PBE+U gives tetragonal EuFe4Si2 (europium iron silicide) (#136) a formation energy of -0.2 eV/atom.
r2SCAN+rVV10 predicts that orthorhombic ordered Zr0.5Ti0.5Si (#59) (remark: doubtful: it includes the strain energy of another functional's geometry) has a formation energy of -0.6 eV/atom.
MACE-MPA-0 (machine-learned potential) gives hexagonal AlTi4C2As (#187) a formation energy of -0.8 eV/atom.
DFT (PBEsol) gives monoclinic intermetallic CoAu2CuSn4 (#10) a formation energy of -0.2 eV/atom.
vdW-DF-cx predicts that rhombohedral ordered K0.5Li0.5Ta0.5Nb0.5O3 (#146) (remark: doubtful: it includes the strain energy of another functional's geometry) has a formation energy of -2.8 eV/atom.
PET-MAD-S 1.6+D3(BJ) (machine-learned potential) gives Al6P4SbAs (Pm) a formation energy of -0.6 eV/atom.
DFT-LDA predicts that rhombohedral Zr5CN4 (#166) (remark: doubtful: it includes the strain energy of another functional's geometry) has a formation energy of -2.1 eV/atom.
DFT-LDA predicts that Mo2Ru (Fm-3m) (remark: doubtful: it includes the strain energy of another functional's geometry) has a formation energy of 0.8 eV/atom.
DFT (PBEsol) gives hexagonal Ni2In (P63/mmc) (remark: doubtful: it includes the strain energy of another functional's geometry) a formation energy of 0.0 eV/atom.
DFT (r2SCAN) gives hexagonal intermetallic CoPt (#194) a formation energy of -0.1 eV/atom. In experiments on CoPt (P4/mmm), the formation enthalpy is -25 kJ/mol (thermochemical compilation).
r2SCAN+rVV10 predicts that tetragonal Ti2CO2 (#119) has a formation energy of -2.0 eV/atom.
PET-OMat-S (machine-learned potential) gives Ti5W3 (Im-3m) a formation energy of 0.1 eV/atom.
PW91 gives trigonal InGa2As3 (indium gallium arsenide) (#156) (remark: doubtful: it includes the strain energy of another functional's geometry) a formation energy of -0.3 eV/atom.
DFT (PBE) predicts that trigonal intermetallic WCrFe4 (#164) has a formation energy of 0.1 eV/atom.
PBE+U predicts that orthorhombic GdLa3Cu5As8 (gadolinium lanthanum copper arsenide) (#38) has a formation energy of -0.8 eV/atom.
DFT-LDA predicts that cubic Ga3SbN4 (#215) (remark: doubtful: it includes the strain energy of another functional's geometry) has a formation energy of -0.2 eV/atom.